Computed values

| formula | space group | system | theory | remark | result | measured |
|---|---|---|---|---|---|---|
| orthorhombic MoO<sub>3</sub> | - | - | r2SCAN+rVV10 | without LO-TO splitting | top optical phonon 1058 cm-1 | highest zone-centre phonon 996 cm⁻¹ (orthorhombic alpha, 300 K, micro-Raman) |
| Mg6Sn2Ge | Immm | at 300 K | r2SCAN | - | median free path (heat carriers) 49 nm; median speed (heat carriers) 2.6 km/s; median lifetime (heat carriers) 16 ps | - |
| ZrRhBi | F-43m | - | HSE06 with spin–orbit coupling | - | undoped carriers of each sign (600 K) 1.1e+15 per cm³; undoped carriers of each sign (900 K) 1.1e+17 per cm³ | - |
| BaLaAgTeS2 | Cmcm | - | r2SCAN with spin–orbit coupling | - | undoped Seebeck coefficient with scattering by density of states (900 K) -122 μV/K | - |
| Sr<sub>3</sub>B<sub>6</sub>O<sub>11</sub>F<sub>2</sub> | P2<sub>1</sub>, monoclinic | - | r2SCAN | - | elastic constant (C44) 72.7 GPa; elastic constant (C55) 63.5 GPa; elastic constant (C66) 48.8 GPa; elastic constant (C15) 25.4 GPa; elastic constant (C25) 10.9 GPa; elastic constant (C35) 8.3 GPa | - |
| Ti<sub>2</sub>Pd<sub>2</sub>GaBi | I-42d, tetragonal | for T = 600 K | r2SCAN | - | cubic forces at classical thermal displacements percent of harmonic 23; four phonon percent of heat carrying phonons scattering 8; tunnelling percent of conductivity 4 | - |
| iodide sodalite (Na<sub>4</sub>Al<sub>3</sub>Si<sub>3</sub>O<sub>12</sub>I) | - | - | r2SCAN | - | highest polar longitudinal frequency 1075 cm-1 | - |
| InAsTe<sub>3</sub> | P2<sub>1</sub>/m, monoclinic | conduction-band electrons | r2SCAN with spin–orbit coupling | The undoped crystal's own electrons and holes change the coefficient by 10 μV/K or more up to 10¹⁹ per cm³ at 300 K, up to 10²⁰ at 600 K and up to 10²⁰ at 900 K, and the second set's often at heavier doping and lower temperature too. Those values, of which some even have their sign reversed, hang on the overlap, and on giving electrons and holes the same relaxation time. r2SCAN can close a real gap. HSE06 gives these bands a gap of 0.09 eV | highest power factor over relaxation time (with a coefficient of at least 100 microvolt per K, 900 K) 48 ×10¹⁰ W/(m K² s) | - |
| AgNiAuO<sub>4</sub> | Imma, orthorhombic | for T = 300 K | r2SCAN+U | - | lattice thermal conductivity (a) 2.3 W/(m K); lattice thermal conductivity (b) 2.5 W/(m K); lattice thermal conductivity (c) 2.2 W/(m K) | - |
| ZnIn<sub>2</sub>SnO<sub>6</sub> | R3, rhombohedral | conduction-band electrons | HSE06 with spin–orbit coupling | - | Seebeck coefficient at 900 K (doping 1e+18 per cm³) -445 μV/K; Seebeck coefficient at 900 K (doping 1e+19 per cm³) -251 μV/K; Seebeck coefficient at 900 K (doping 1e+20 per cm³) -93 μV/K | - |
| η-carbide Nb<sub>3</sub>Cr<sub>3</sub>C | - | - | r2SCAN | - | mean on site force constant (Nb) 240 N/m; mean on site force constant (Cr) 181 N/m; mean on site force constant (C) 270 N/m | - |
| Te<sub>2</sub>SeO<sub>7</sub> | Pmn2<sub>1</sub>, orthorhombic | - | r2SCAN and r2SCAN+rVV10 | - | largest Pockels coefficient 6.57 pm/V; largest n3r 52.9 pm/V; largest n3r over the permittivity along the field 3.49 pm/V | - |
| C<sub>8</sub>H<sub>8</sub>Cl<sub>2</sub>N<sub>4</sub>Zn | Ccce, orthorhombic | - | r2SCAN+rVV10 | - | mean on site force constant (Zn) 104 N/m; mean on site force constant (C) 825 N/m; mean on site force constant (N) 643 N/m; mean on site force constant (H) 233 N/m; mean on site force constant (Cl) 49 N/m | - |
| Na<sub>5</sub>Zr<sub>2</sub>F<sub>13</sub> | C2/m, monoclinic | conduction-band electrons | HSE06 with spin–orbit coupling | The electrons are so heavy that they may hop rather than move in bands, which the calculation assumes | Seebeck coefficient at 300 K (doping 1e+18 per cm³) -718 μV/K; Seebeck coefficient at 300 K (doping 1e+19 per cm³) -520 μV/K; Seebeck coefficient at 300 K (doping 1e+20 per cm³) -322 μV/K; Seebeck coefficient at 300 K (doping 1e+21 per cm³) -132 μV/K | - |
| EuBi<sub>2</sub>O<sub>4</sub>Br | P4/mmm, tetragonal | - | r2SCAN | - | mean phonon frequency (Eu) 138 cm-1; mean phonon frequency (Bi) 111 cm-1; mean phonon frequency (O) 380 cm-1; mean phonon frequency (Br) 83 cm-1 | - |
| Al<sub>2</sub>CS | I-42d, tetragonal | for T = 300 K | r2SCAN | - | median free path (heat carriers) 130 nm; median speed (heat carriers) 4.4 km/s; median lifetime (heat carriers) 26 ps | - |